First-principles data

r2SCAN, at 300 K with vibrations run on HoIn in Pm-3m finished: r2SCAN volume at 300 K including vibrational effects = 26.11 A^3/atom; vs observed: volume = 26.88 Å³/atom (diffraction)
r²SCAN run on monoclinic Hg2CdTe3 in Cc finished: volume = 35.4 A^3/atom